compound  symmetry  system  functional  calculated E_g [eV]  measured
C16H10HgN4S4  C2, no. 5  P = 2 GPa  rVV10  1.97  -
Cd3HgS4 (cadmium mercury sulfide)  Amm2, no. 38  +0.75% isotropic strain within the (010) plane  hybrid DFT (HSE06)  1.73  -
Lu2Si2S7  C2/m, no. 12  -  mBJ  2.39  -
CS2  P42/mnm  -  HSE06+D3  4.07  -
intermetallic Ti3Mn2Pd  P4/mmm, no. 123  in the Hf3Mn2Pd lattice  BEEF-vdW  0.00  -
BaPdSn2  Cmcm  -  DFT (r2SCAN)  0.00  -
BaNbS3 (barium niobium sulfide)  Pm-3m, no. 221  +0.5% isotropic strain within the (001) plane  hybrid DFT (HSE06)  0.00  -
Ta2SnO6 (tantalum tin oxide)  C2/m, no. 12  -0.8% isotropic strain within the (001) plane  hybrid DFT (HSE06)  3.18  -
BaAlCuS3 (barium aluminum copper sulfide)  Cmcm, no. 63  -  hybrid DFT (HSE06)  1.74  -
CsCuF6 (cesium copper fluoride)  R-3, no. 148  in the CsAuF6 lattice  hybrid DFT (HSE06)  2.84  -
RbBrCl2  R-3m, no. 166  -2% isotropic strain within the (0001) plane  RS-DDH  4.94  -
C6H5FN2  P-1, no. 2  -  HSE06+D3  4.66  -
Co3Ru3Al5Ge  Cmm2  -  rSCAN  0.00  -
intermetallic WTaPd4  P4/mmm, no. 123  -  DFT (r2SCAN)  0.00  -
Sr2RhPtSi2 (strontium rhodium platinum silicide)  P-4m2, no. 115  in the Sr2RhCoSi2 lattice  hybrid DFT (HSE06)  0.00  -
RuCo2AlC (ruthenium cobalt aluminum carbide)  P4/mmm, no. 123  -  PBEsol+DMFT  0.00  -
Sn4SSe3  Cmmm  on the lattice of Ge4SSe3  DFT (r2SCAN)  0.00  unstrained Sn4SSe3 (alloy, Pnma): band gap 0.94 eV (300 K)
SnSi2O6  C222, no. 21  -  PBE0@PBE  5.98  -
C7H5Br2NO2  P-1  -  rVV10  2.59  -
Sc6Lu2SbAs7  Imm2, no. 44  uniaxial [010] strain of -2%  hybrid DFT (HSE06)  0.00  -
Y2MnZrS6 (yttrium manganese zirconium sulfide)  R3, no. 146  -1.6% isotropic strain within the (10-10) plane  hybrid DFT (HSE06)  2.50  -
ilmenite CdSnO3  R-3  -2.4% uniaxial strain along [1-100]  r2SCAN+D3(BJ)-ATM  1.87  unstrained CdSnO3 (ilmenite, R-3): band gap 3.07 eV
Ir3TiSiGe  P-6m2, no. 187  in the TiNi3SiGe lattice  DFT (r2SCAN)  0.00  -
ZrPdAuIn  F-43m  -  hybrid DFT (HSE06)  0.00  -